DFT results

Compound & Space group & Case & measured & Functional & Remark & Calculated band-gap energy [eV] \\
\hline
CoPt$_{3}$Si$_{8}$ & Cmmm, No. 65 & - & - & HSE06 & - & 0.00 \\
In$_{3}$Al$_{2}$P$_{2}$Sb$_{3}$ & R3m, No. 160 & -1.5% biaxial strain in the (0001) plane & - & HSE06 & - & 0.32 \\
RuAuZnSn & F$\bar{4}$3m, No. 216 & - & - & PBEsol & - & 0.00 \\
In$_{2}$BN$_{2}$P & Imm2, No. 44 & - & - & PBEsol0 & - & 1.37 \\
SeO2 & Pmc21 & - & - & LDA & - & 3.55 \\
Ta$_{5}$Rh & P4/mmm, No. 123 & +2% biaxial strain in the (001) plane & - & optB86b-vdW & - & 0.00 \\
CdMgSTe & Pmm2, No. 25 & -1.5% biaxial strain in the (100) plane & - & revPBE0 & - & 2.55 \\
Al$_{3}$PAsSb & Cm, No. 8 & - & - & HSE06 & - & 1.32 \\
NbWIrO$_{9}$ & P3m1, No. 156 & - & - & HSE06 & - & 0.00 \\
LaI3 & Cmcm & - & band gap 3.3 eV & DD-RSH-CAM & - & 3.20 \\
HfCu$_{6}$Ga & P4/mmm, No. 123 & - & - & r2SCAN & - & 0.00 \\
K2CdSnS4 & C2 & +1.6% uniaxial strain along [010], other dimensions held & unstrained K2CdSnS4 (monoclinic): band gap 2.2 eV & RS-DDH & - & 3.58 \\
Cd$_{2}$Ge$_{2}$P$_{3}$Sb & C2, No. 5 & - & - & LDA & doubtful: the gap is so narrow that the bands may be crossed or inverted & 0.14 \\
Au$_{2}$In$_{3}$ & P$\bar{3}$m1, No. 164 & on the lattice of Ir2In3 & - & PBEsol & - & 0.00 \\
CsBa$_{2}$TaO$_{5}$ & Immm, No. 71 & - & - & LDA & - & 3.07 \\
LaZnSbN & R3m & - & - & HSEsol+SOC & - & 0.00 \\